Calculated properties

hexagonal MoSe2 in P-6m2, hexagonal / r2SCAN+rVV10 shifted to the HSE06 gap / zero-frequency electronic refractive index 3.53 / electronic part of the relative permittivity (εel) 12.5 / refractive index at 589 nm 4.27 / Δn(λ → ∞) 0.774 / Δn(589 nm) 1.395 / lowest photon energy with direct absorption coefficient α_dir ≥ 1 μm⁻¹ 1.84 eV [expt.: MoSe2 (2H, P63/mmc): refractive index 3.26 (at 400 nm, Kramers-Kronig reflectivity), electronic permittivity 17.1 (in the basal plane, infrared reflectivity); MoSe2 (layered, uniaxial, P63/mmc): size of the birefringence 1.44 (at 1550 nm, optically negative, spectroscopic ellipsometry)]
monoclinic K2UO2I4 in C2/m, monoclinic / r2SCAN shifted to the HSE06 gap + SOC / zero-frequency electronic refractive index 1.93 / electronic part of the relative permittivity (εel) 3.72 / refractive index at 589 nm 2.08 / Δn(λ → ∞) 0.198 / Δn(589 nm) 0.374 / lowest photon energy with direct absorption coefficient α_dir ≥ 1 μm⁻¹ 2.32 eV
triclinic Cu2V2O7 in P-1, triclinic / r2SCAN shifted to the HSE06 gap / zero-frequency electronic refractive index 2.17 / electronic part of the relative permittivity (εel) 4.71 / refractive index at 589 nm 2.26 / Δn(λ → ∞) 0.175 / Δn(589 nm) 0.202 / Abbe value 18 [expt.: Cu2V2O7 (β, C2/c): refractive index 2.055 (at 589 nm)]
tetragonal Ti3Ni4Bi4 in I-42m, tetragonal / r2SCAN shifted to the HSE06 gap / zero-frequency electronic refractive index 4.70 / electronic part of the relative permittivity (εel) 22.1 / refractive index at 589 nm 4.22 / Δn(λ → ∞) 0.066 / Δn(589 nm) 0.253 / lowest photon energy with direct absorption coefficient α_dir ≥ 1 μm⁻¹ 1.20 eV
monoclinic KLiZn2Cl6 in C2/c, monoclinic / r2SCAN+rVV10 shifted to the HSE06 gap / zero-frequency electronic refractive index 1.65 / electronic part of the relative permittivity (εel) 2.71 / refractive index at 589 nm 1.67 / Δn(λ → ∞) 0.017 / Δn(589 nm) 0.019 / Abbe value 45
Tl2ZnFeF6 in Immm / r2SCAN+U shifted to the HSE06 gap / zero-frequency electronic refractive index 1.83 / electronic part of the relative permittivity (εel) 3.34 / refractive index at 589 nm 1.87 / Δn(λ → ∞) 0.007 / Δn(589 nm) 0.007 / Abbe value 32
monoclinic Ti2TeSe6 in C2/m, monoclinic / r2SCAN+rVV10 shifted to the HSE06 gap / zero-frequency electronic refractive index 4.32 / electronic part of the relative permittivity (εel) 18.7 / refractive index at 589 nm 3.18 / Δn(λ → ∞) 1.763 / Δn(589 nm) 0.916 / lowest photon energy with direct absorption coefficient α_dir ≥ 1 μm⁻¹ 0.80 eV
monoclinic C10H22N2O4Zn in C2/c, monoclinic / r2SCAN+rVV10 shifted to the HSE06 gap / zero-frequency electronic refractive index 1.58 / electronic part of the relative permittivity (εel) 2.49 / refractive index at 589 nm 1.59 / Δn(λ → ∞) 0.055 / Δn(589 nm) 0.058 / Abbe value 65
hexagonal K6ZnS4 in P6_3mc, hexagonal / r2SCAN+rVV10 shifted to the HSE06 gap / zero-frequency electronic refractive index 1.88 / electronic part of the relative permittivity (εel) 3.53 / refractive index at 589 nm 1.96 / Δn(λ → ∞) 0.007 / Δn(589 nm) 0.010 / Abbe value 14
monoclinic Na2ErSbS4 in P2/m, monoclinic / r2SCAN shifted to the HSE06 gap / zero-frequency electronic refractive index 2.64 / electronic part of the relative permittivity (εel) 6.97 / refractive index at 589 nm 2.93 / Δn(λ → ∞) 0.265 / Δn(589 nm) 0.413 / lowest photon energy with direct absorption coefficient α_dir ≥ 1 μm⁻¹ 2.37 eV
orthorhombic CaEu4F10 in Immm, orthorhombic / r2SCAN shifted to the HSE06 gap / zero-frequency electronic refractive index 1.61 / electronic part of the relative permittivity (εel) 2.61 / refractive index at 589 nm 1.66 / Δn(λ → ∞) 0.007 / Δn(589 nm) 0.010 / lowest photon energy with direct absorption coefficient α_dir ≥ 1 μm⁻¹ 3.44 eV
monoclinic W6PCl17 in C2, monoclinic / r2SCAN+U+rVV10 shifted to the HSE06 gap / zero-frequency electronic refractive index 2.36 / electronic part of the relative permittivity (εel) 5.58 / refractive index at 589 nm 2.65 / Δn(λ → ∞) 0.393 / Δn(589 nm) 0.630 / lowest photon energy with direct absorption coefficient α_dir ≥ 1 μm⁻¹ 1.51 eV
MnInPaO6 in P312 / r2SCAN+U shifted to the HSE06 gap / zero-frequency electronic refractive index 2.27 / electronic part of the relative permittivity (εel) 5.14 / refractive index at 589 nm 2.37 / Δn(λ → ∞) 0.010 / Δn(589 nm) 0.009 / Abbe value 17
tetragonal AgCuAsO4 in I-4, tetragonal / r2SCAN shifted to the HSE06 gap / zero-frequency electronic refractive index 2.05 / electronic part of the relative permittivity (εel) 4.22 / refractive index at 589 nm 2.23 / Δn(λ → ∞) 0.228 / Δn(589 nm) 0.356 / Abbe value 5.0
tetragonal BaSr2Fe2O6 in I4/mmm, tetragonal / r2SCAN+U shifted to the HSE06 gap / zero-frequency electronic refractive index 2.04 / electronic part of the relative permittivity (εel) 4.16 / refractive index at 589 nm 2.11 / Δn(λ → ∞) 0.039 / Δn(589 nm) 0.058 / Abbe value 18
TlCu2MoCl8 in P-1 / r2SCAN+U+rVV10 shifted to the HSE06 gap / zero-frequency electronic refractive index 2.41 / electronic part of the relative permittivity (εel) 5.80 / refractive index at 589 nm 1.85 / Δn(λ → ∞) 0.406 / Δn(589 nm) 0.464 / lowest photon energy with direct absorption coefficient α_dir ≥ 1 μm⁻¹ 0.87 eV
LaAlH6 in R-3m / r2SCAN shifted to the HSE06 gap / zero-frequency electronic refractive index 2.26 / electronic part of the relative permittivity (εel) 5.12 / refractive index at 589 nm 2.37 / Δn(λ → ∞) 0.039 / Δn(589 nm) 0.037 / Abbe value 16
rhombohedral Ca3VI8 in R-3m, rhombohedral / r2SCAN+U+rVV10 shifted to the HSE06 gap / zero-frequency electronic refractive index 1.95 / electronic part of the relative permittivity (εel) 3.81 / refractive index at 589 nm 2.00 / Δn(λ → ∞) 0.028 / Δn(589 nm) 0.032 / Abbe value 26
orthorhombic C6H2K2N2O4 in Pnma, orthorhombic / r2SCAN+rVV10 shifted to the HSE06 gap / zero-frequency electronic refractive index 1.71 / electronic part of the relative permittivity (εel) 2.92 / refractive index at 589 nm 1.74 / Δn(λ → ∞) 0.311 / Δn(589 nm) 0.337 / Abbe value 30
orthorhombic K2CdO2 in Pbcn, orthorhombic / r2SCAN shifted to the HSE06 gap / zero-frequency electronic refractive index 1.81 / electronic part of the relative permittivity (εel) 3.29 / refractive index at 589 nm 1.89 / Δn(λ → ∞) 0.121 / Δn(589 nm) 0.130 / Abbe value 11
trigonal KRhRuCl6 in P312, trigonal / r2SCAN+rVV10 shifted to the HSE06 gap / zero-frequency electronic refractive index 2.16 / electronic part of the relative permittivity (εel) 4.69 / refractive index at 589 nm 3.67 / Δn(λ → ∞) 0.360 / Δn(589 nm) 1.980 / lowest photon energy with direct absorption coefficient α_dir ≥ 1 μm⁻¹ 2.10 eV
cubic K2NaGdF6 in Fm-3m, cubic / r2SCAN shifted to the HSE06 gap / zero-frequency electronic refractive index 1.41 / electronic part of the relative permittivity (εel) 1.98 / refractive index at 589 nm 1.41 / Abbe value 99 / lowest photon energy with direct absorption coefficient α_dir ≥ 1 μm⁻¹ 8.36 eV / computed optical absorption onset relative to Eg 0.31 eV
rhombohedral FeAlF6 in R-3, rhombohedral / r2SCAN+U shifted to the HSE06 gap / zero-frequency electronic refractive index 1.47 / electronic part of the relative permittivity (εel) 2.17 / refractive index at 589 nm 1.49 / Δn(λ → ∞) 0.003 / Δn(589 nm) 0.004 / Abbe value 49
monoclinic Li3CuFe2O6 in C2/m, monoclinic / r2SCAN+U shifted to the HSE06 gap / zero-frequency electronic refractive index 2.26 / electronic part of the relative permittivity (εel) 5.11 / refractive index at 589 nm 2.50 / Δn(λ → ∞) 0.183 / Δn(589 nm) 0.224 / lowest photon energy with direct absorption coefficient α_dir ≥ 1 μm⁻¹ 2.36 eV